## Al$_5$NP$_4$ in No. 44
LDA results
reciprocal of the direction-averaged inverse hole effective mass: 0.428 m0

## SrPbF6 in P312
HSE06 results
calculated minimum direct energy gap: 5.977 eV

## SrRuCoAs$_2$ in No. 119
PBEsol results
remark: without LO-TO splitting
highest Γ-point phonon frequency: 304 cm⁻¹

## InAlAsSb in Pmm2, -1.2% uniaxial strain along [010]
PBEsol results
remark: without LO-TO splitting
highest Γ-point phonon frequency: 335 cm⁻¹

## Pb$_2$Hg$_2$SeTe$_3$ in No. 166, on the lattice of Pb2Sn2SeTe3
HSE06 results
calculated energy band gap: 0.00 eV

## Ga$_4$NP$_2$As in No. 115
r2SCAN results
wavenumber of the lowest-lying optical phonon at the Brillouin zone centre (negative if imaginary): 76.21 cm⁻¹
directionally averaged lattice thermal conductivity κ$_L$ at 300 K: 18.81 W/(m K)
lattice thermal conductivity perpendicular to the c axis at 300 K: 20.19 W/(m K)
average lattice thermal conductivity of the isotopically pure crystal at 300 K: 19.13 W/(m K)

## gamma′-TiCo$_3$, +2.4% biaxial strain in the (110) plane
WC results
near-Fermi-level density of states (DOS, window half-width ≈ 0.2 eV): 1.181 states/eV per atom
mean Fermi speed: 2.304 10⁵ m/s
spin polarization near the Fermi level: -73.47 %
largest atomic spin magnetic moment: 1.135 μ_B

## Y$_3$GaSe$_2$ in No. 71, +2% biaxial strain in the (001) plane
r2SCAN results
length of lattice vector a: 4.095 Å
b: 5.936 Å
lattice parameter c: 12.49 Å
mass density: 5.408 g/cm3
mean nearest-neighbour distance: 2.911 Å
shortest Se–neighbor distance in the first coordination shell: 2.930 Å

## monoclinic wolframite-type copper tungstate, +3% biaxial strain in the (010) plane, other dimensions held
HSE06 results
remark: not the ground state; without LO-TO splitting
highest Γ-point phonon frequency: 943 cm⁻¹
measured: unstrained CuWO4 (P-1): highest zone-centre phonon = 906 cm⁻¹ (single crystal, Raman scattering)

## Tl$_2$Ag$_2$SeTe in No. 187
HISS results
calculated energy band gap: 0.44 eV

## Sr$_2$CdO$_3$ in No. 44
r2SCAN results
Θ$_D$ (elastic): 409.4 K

## TiRhCo$_2$ in No. 123
PBEsol+DMFT results
largest paramagnetic-state d-shell local moment at long times: 0.404 μ_B
largest unscreened (instantaneous) d-shell local moment: 1.595 μ_B
ratio of the quasiparticle effective mass to the band mass: 1.593

## BaIn$_2$AgZn in No. 107
HSE06 results
E$_f$: -0.34 eV atom⁻¹

## ScCoC$_2$ in No. 38
PBEsol results
compression modulus: 197 GPa

## CaCdAl$_4$ in No. 216
r2SCAN results
remark: doubtful: two programs disagree under PBEsol
λ: 0.870

## ScVSi in P4/nmm
r²SCAN+D3(BJ) results
cell volume per atom: 16.3 A^3/atom